Calculated properties

We ran r2SCAN on orthorhombic Ti2MnAl (#51) and found that its net magnetic moment μ is 0.00 μ_B/atom. When monoclinic Al3S4Cl (#5) is calculated with r2SCAN, the bulk elastic modulus is 32 GPa. We ran r2SCAN+U on orthorhombic Ba2Ca2LaFe5O13 (#46) and found that its bulk elastic modulus is 133 GPa. We ran optB86b-vdW on tetragonal ordered Zr1.5Ti0.5Te (#99) and found that its enthalpy of formation is -0.57 eV atom⁻¹. When monoclinic Rh (rhodium) (#8) is calculated with PBEsol, the net magnetic moment μ is 0.00 μ_B/atom. When tetragonal Ta4VSi3 (#140) is calculated with PBEsol, the shear modulus G is 124 GPa and the tensile modulus is 315 GPa. When orthorhombic MgIrSn2 (#63) is calculated with optB86b-vdW, the enthalpy of formation is -0.32 eV atom⁻¹. When the (100) surface of AgCuGaBS4 (I-4) is calculated with r2SCAN+rVV10, the surface energy is 0.98 J m-2. We ran r2SCAN on β-indium iodate and found that its enthalpy of formation is -0.60 eV atom⁻¹. When orthorhombic BaPb2F6 (#71) is calculated with r2SCAN+U, the calculated minimum direct band gap is 5.34 eV. We ran r2SCAN+D4 on CuAl2O3(OH) (P21/m) and found that its shear modulus G is 79 GPa and its tensile modulus is 204 GPa. When hexagonal Ag2Ta3S6 (#194) is calculated with r2SCAN, the net magnetic moment μ is 0.00 μ_B/atom. When the (10-12) facet of hexagonal close-packed xenon is calculated with r2SCAN+rVV10, the surface energy is 0.07 J m-2. We ran r2SCAN+rVV10 on trigonal CuNi2GeTe8 (#164) and found that its enthalpy of formation is -0.10 eV atom⁻¹. When tetragonal Mg3Ni2 (#127) is calculated with r2SCAN, the net magnetic moment μ is 0.00 μ_B/atom. We ran learned potential, on a structure that it relaxed and DFT didn't on the (0 0 1) facet of monoclinic BaRuP2O7 (#14) and found that its H adsorption energy from a machine-learned potential (geometry optimized with that potential, not DFT) is -0.79 eV. When tetragonal Li8PbCd4Sn3Te16 (#115) is calculated with r2SCAN+rVV10, the net magnetic moment μ is 0.00 μ_B/atom. Experimentally, MnGe (B20, P213) has an ordered moment of 1.81 μB (for Mn, neutron powder diffraction) and a saturation moment per atom of 0.95 μB (in a saturating field, 5 K, approximate; field-induced technical saturation above about 13 T, helimagnet, magnetization curves). When hexagonal MnGe (manganese monogermanide) (#194) is calculated with r2SCAN, the largest local moment is 3.32 Bohr magnetons, the μ_0M_s is 1.10 T and the Fermi-level spin polarization magnitude is 25 %. We ran PBEsol on W5Re2C7 (Amm2) and found that its bulk elastic modulus is 421 GPa. When the (1 0 0) facet of orthorhombic Al5O3N3 (#25) is calculated with r2SCAN, the surface energy is 2.34 J m-2. When Ti5Pd25Te8 (I4/m) is calculated with r2SCAN, the theoretical density is 8.34 g/cm^3, the cohesive energy is 4.27 eV atom⁻¹ and the density of states at the Fermi level is 0.358 per eV per atom. We ran r2SCAN on the (001) surface of Ni13OsZn6Ga4 (P1) (no spin) and found that its surface energy is 1.59 J m-2. When triclinic RuTe7S4O28 (#1) is calculated with r2SCAN+rVV10, the theoretical density is 4.61 g/cm^3, the energy relative to competing phases is 26 meV per atom and the cohesive energy is 4.15 eV atom⁻¹. We ran r2SCAN on monoclinic YNb3O9 (#4) and found that its STH binding energy is 0.71 eV and its separation between the STH level and the top of the valence band is 2.05 eV.